Q: What does HSE03 give for a (100) slab of Cs2VF4 in I4/mmm (6.3 Å film) (remark: not the ground state)?
A: The net moment is 0.43 μB/atom.

Q: What does DFT (LDA) give for Ca2MnTaO6 in P2_1/m?
A: The net moment is 0.40 μB/atom.

Task: estimate the DFT-r2SCAN result for TiCr2MnO8 in Cm.
Answer: net moment 0.58 μB/atom

Q: What does DFT-PBEsol give for a (101) slab of Fe2PtPdNi2 in P4/mmm (5.1 Å film)?
A: The net moment is 1.35 μB/atom.

Task: estimate the DFT-PBEsol result for a (10-10) slab of Co4ZnGa3 in R-3m (3.5 Å film).
Answer: net moment 0.55 μB/atom

Task: estimate the DFT-PBEsol result for FeIr2Pd in R-3m.
Answer: net moment 0.55 μB/atom

Q: What does HISS give for UN in Fm-3m?
A: The net moment is 1.38 μB/atom.

Q: What does optPBE-vdW give for CeAgAs2 in P4/nmm?
A: The net moment is 0.09 μB/atom.
As measured, CeAgAs2 (orthorhombic ordered variant of HfCuSi2 type, Pbcm) has a saturation moment per atom of 0.3 μB (single crystal, in a saturating field, 2 K, isothermal magnetisation).